RbCuZrS3 (Cmcm) / r2SCANh / lattice parameter a: 3.767 angstrom / unit cell dimension b: 14.723 angstrom / c-axis lattice parameter: 9.822 angstrom; vs experimental value: a = 3.76 Å (single crystal, 293 K, single-crystal X-ray diffraction, on the paper's own axes)
antifluorite Li2S (Fm-3m) / DFT (PBE) / lattice parameter a: 5.706 angstrom; vs experimental value: a = 5.723 Å (diffraction)
alpha-magnesium bismuthide (P3̄m1) / r2SCAN+D4 / lattice parameter a: 4.646 angstrom / c-axis lattice parameter: 7.373 angstrom; vs experimental value: a = 4.675, c = 7.416 Å (La2O3 type, low-temperature alpha form)
Ba₄Ga₄SnSe₁₂ (P4̄2₁c) / DFT (PBEsol) / lattice parameter a: 13.631 angstrom / c-axis lattice parameter: 6.411 angstrom; vs experimental value: a = 13.607, c = 6.51 Å (tetragonal)
smithsonite (zinc carbonate) (R3̄c) / r2SCAN meta-GGA / lattice parameter a: 4.651 angstrom / c-axis lattice parameter: 14.962 angstrom; vs experimental value: a = 4.653, c = 15.026 Å (smithsonite)
bixbyite yttrium oxide / rev-vdW-DF2 / lattice parameter a: 10.610 angstrom; vs experimental value: a = 10.6 Å
Cu₂MgSiS₄ (Pmn2₁) / revTPSS / lattice parameter a: 7.558 angstrom / unit cell dimension b: 6.401 angstrom / c-axis lattice parameter: 6.177 angstrom; vs experimental value: a = 7.563, b = 6.448, c = 6.179 Å (293 K, diffraction, on the paper's own axes)
cubic barium fluoride (Fm3̄m) / rVV10 / lattice parameter a: 6.211 angstrom; vs experimental value: a = 6.2 Å (cubic, 300 K)
orthorhombic iodine / rVV10 / lattice parameter a: 7.384 angstrom / unit cell dimension b: 4.598 angstrom / c-axis lattice parameter: 9.772 angstrom; vs experimental value: a = 4.79 Å (oC8, on the paper's own axes)
1T-vanadium diselenide (P3̄m1) / rev-vdW-DF2 / lattice parameter a: 3.335 angstrom / c-axis lattice parameter: 6.147 angstrom; vs experimental value: a = 3.355, c = 6.108 Å (1T trigonal, powder x-ray diffraction)
layered perovskite distrontium ruthenate / DFT-LDA / lattice parameter a: 3.794 angstrom / c-axis lattice parameter: 12.540 angstrom; vs experimental value: a = 3.87, c = 12.74 Å (K2NiF4 type)
Pb₄Ga₄GeS₁₂ (P4̄2₁c) / r2SCAN-L / lattice parameter a: 12.803 angstrom / c-axis lattice parameter: 6.183 angstrom; vs experimental value: a = 12.673, c = 6.128 Å